Calculations on Cd2PbSSe2 (I-4m2) with PBE yield a lowest optical phonon at the zone centre (negative if imaginary) of 25.12 cm⁻¹. With rVV10, we obtain for α-silver(II) fluoride (Pbca) a formation energy of -1.25 eV/atom. Measurements on it find a formation enthalpy of -347.3 kJ/mol (298 K). With PBE, we obtain for zirconia (C2/m) a volume of 15.2 Å³/atom. In experiments on ZrO2 (P21/c), the volume is 11.74 Å³/atom (diffraction). Calculations on ZrNb2N3 (Immm) (-1.2% (100) biaxial strain) with PET-OMat-S (machine-learned potential) yield an energy relative to the unstrained cell of 4.898 meV/atom and a mean in-plane stress, positive in tension of -5.886 GPa.